Computed values

[LDA] In3Ga3B2N8 (Cm) (remark: doubtful: it includes the strain energy of another functional's geometry): E_form = -0.41 eV/atom
[RPBE] bcc Fe (Im-3m), (110) surface, t_film = 5.9 Å: magnetization M = 2.57 μB/atom
[PBE+D3(BJ)] In2AlP3 (Imm2), (010) surface, t_film = 12.2 Å (remark: doubtful: it includes the strain energy of another functional's geometry): specific surface energy = 0.88 J/m²
[HSE06] BP (P63/mmc), sheet, 2 layers: CBM depth below vacuum = 4.70 eV
[HSE06@PBE] Al8Te4SeS3, neutral Se-on-Te antisite (site 1 of 2) in a sheet, 32-atom cell (remark: doubtful): E_vac − E_VBM = 5.62 eV
[PBEsol] HfZrO4 (I41/a), (110) surface, t_film = 5.4 Å: mean NN distance = 2.054 Å, slab thickness between the outermost nuclei = 4.641 Å, min. internuclear distance = 1.958 Å
[HSE06] Cu2GaAlO4 (P-3m1), neutral antisite Ga on the Cu sublattice, 32-site supercell: calculated largest spacing between adjacent energy levels near the Fermi level = 1.282 eV, calculated HOMO-LUMO gap = 1.282 eV [experiment: undoped CuAl0.5Ga0.5O2 (alloy, R-3m): band gap = 2.84 eV (optical absorption)]
[PBEsol] FeCo4 (C2/m), (100) surface, t_film = 7.1 Å: work function = 4.69 eV
[PBE] Cd3ZnSe4 (P-43m): volume per atom = 28.1 A^3/atom
[rVV10] orthorhombic Bi2Se3 (Pnma), sheet, 2L: E_vac − E_VBM = 5.49 eV
[PBE] Ga4Al4Si3GeO20 (P1): hole effective mass (harmonic mean over directions) = 2.644 m0, energy of mixing ΔE_mix (reference states: GaAlGeO5 and GaAlSiO5, both in space group Pc) = 1.373 meV per atom
[PBEsol] HfSiC2 (P3m1), (11-20) surface, 8.2 Å film: mean NN distance = 1.944 Å, slab thickness between the outermost nuclei = 6.708 Å, min. internuclear distance = 1.758 Å
[PBEsol] Fe3Ni2 (Immm), (001) surface, 19.7 Å film: magnetization M = 1.81 μB/atom
[PBE] CaCu2Si2 (I4/mmm), (100) surface, t_film = 4.1 Å: electronic DOS in a window of about ±0.2 eV centered on the Fermi energy = 0.576 states/eV per atom
[PBEsol] EuIn2As2 (P63/mmc), neutral native In interstitial, 30-site supercell, all Δμ = 0 relative to the elemental phases: formation energy = 1.57 eV
[PBE] NaS2 (I-42d), P on the S site (4-fold site), 1/16 substitution: M_tot per cell = 1 μ_B, maximum local spin moment = 0.215 μ_B
[r2SCAN] PdTeSe (P3m1), (11-20) surface, t_film = 7.8 Å: electronic DOS in a window of about ±0.2 eV centered on the Fermi energy = 0.474 states/eV per atom
[HSE06@PBE] GeO2 (P43212), neutral O vacancy, 24-site supercell: calculated largest spacing between adjacent energy levels near the Fermi level = 4.773 eV, calculated HOMO-LUMO gap = 4.773 eV [experiment: undoped GeO2 (rutile, P42/mnm): band gap = 4.68 eV (10 K, optical absorption)]
[vdW-DF-cx] GeBiSbTe4 (R3m), sheet, 1 ML (remark: doubtful): E_vac − E_VBM = 5.31 eV
[SevenNet-0 (machine-learned potential)] LuSc3Ga2Al2O12 (R3): volume per atom = 10.7 A^3/atom
[PBEsol] RuCuAl3 (I4mm), Pb substituting for Al (next to 2 Al, 4 Cu and 4 Ru), 1 in 15 (remark: doubtful): electronic DOS in a window of about ±0.4 eV centered on the Fermi energy = 0.353 states/eV per atom
[LDA] MgHgSe2 (P3m1), (11-20) surface, 4.3 Å film: E_vac − E_VBM = 6.10 eV
[PBE+D3(BJ)] MgZn2S3, (010) film, roughly 12 Å in thickness, a {110} face of the cubic parent, outermost sulfur substituted with tellurium: CBM depth below vacuum = 3.24 eV
[revPBE] TaNbO5 (P2/m): calculated band gap = 2.43 eV
[RPBE+D3] GeSSe, sheet (remark: doubtful): CBM depth below vacuum = 5.40 eV
[HSE06@PBE] Cd2HgS2Se (Cm), neutral native Hg interstitial, 36-site supercell: calculated largest spacing between adjacent energy levels near the Fermi level = 0.784 eV, calculated HOMO-LUMO gap = 0.784 eV
[PBE+D3(BJ)] Li2HgI4 (P-42m): B0 = 16 GPa
[r2SCAN] InSb, (110) surface, t_film = 11.5 Å: specific surface energy = 0.45 J/m²
[MACE-MPA-0 (machine-learned potential)] Sn2SiGeSe4S4, sheet: E_form = -0.31 eV/atom
[PBE] Si3CGe2 (Cm), neutral native Ge interstitial, 36-site supercell: electronic DOS in a window of about ±0.4 eV centered on the Fermi energy = 0.104 states/eV per atom
[HSE06@PBE] K2S (Fm-3m), (111) surface, t_film = 16.6 Å: E_vac − E_VBM = 3.99 eV
[PBEsol] Pb2LaNbS6 (Pmm2) (remark: doubtful: the gap is so narrow that the bands may be inverted): hole effective mass (harmonic mean over directions) = 0.865 m0